Simulation summary

Task: estimate the Stillinger-Weber (force field) result for ordered Cd₀.₆₂₅Hg₀.₃₇₅S (P3m1) (-2% (0001) biaxial strain).
Answer: lowest zone-centre optic mode frequency (negative when imaginary) 26.63 cm-1

Q: What does GAM give for Ba2Ca2SiGeTe8 (Pm)?
A: The m_e* is 0.52 m_e.

Task: estimate the DFT (PBEsol) result for In₂Ir₂B (Immm) (under 3 GPa pressure).
Answer: density of states N(E) averaged over approximately E_F ± 0.2 eV 0.319 states/eV per atom

Task: estimate the DFT (PBEsol) result for LiH (R3m) (-3% biaxial strain in the (0001) plane).
Answer: lowest zone-centre optic mode frequency (negative when imaginary) 236.7 cm-1, orientationally averaged electronic relative permittivity ε_r,∞ 4.456, orientationally averaged refractive index in the long-wavelength limit 2.111 and optical birefringence (extraordinary minus ordinary) 0.043
Experiment gives unstrained LiH (Fm-3m) an electronic permittivity of 3.6 (low temperature) and a refractive index of 1.9 (prism indices at 436-589 nm extrapolated to infinite wavelength).

Q: What does DFT (PBEsol) give for ZnZr (P4/mmm)?
A: The volume is 17.8 Å3/atom.
Experimentally, ZnZr (Pm-3m) has a volume of 18.56 Å³/atom (diffraction).

Q: What does DFT (PBEsol) give for roquesite (copper indium sulfide) (-2% (100) biaxial strain)?
A: The volume is 20.5 Å3/atom.
Experiment gives unstrained CuInS2 (I-42d) a volume of 21.20 Å³/atom (diffraction).

Q: What does optB88-vdW give for Zr2GaC (P63/mmc)?
A: The volume is 17.2 Å3/atom.

Task: estimate the r2SCAN meta-GGA result for ScNbO4 (C2/m).
Answer: volume 13.7 Å3/atom

Q: What does r2SCAN+SOC give for Y₆C₂NO₃ (C2/m)?
A: The volume is 14.9 Å3/atom.

Q: What does DFT (PBEsol) give for RuNaO₃ (P2₁/m)?
A: The total magnetic moment per atom is 0.19 Bohr magnetons per atom.

Task: estimate the DFT-LDA result for HgCd₄SeTe₄ (Imm2) (remark: doubtful: it includes the strain energy of another functional's geometry).
Answer: enthalpy of formation -0.31 eV per atom

Q: What does DFT (PBEsol) give for Zr4AuInN2 (P-6m2)?
A: The enthalpy of formation is -1.21 eV per atom.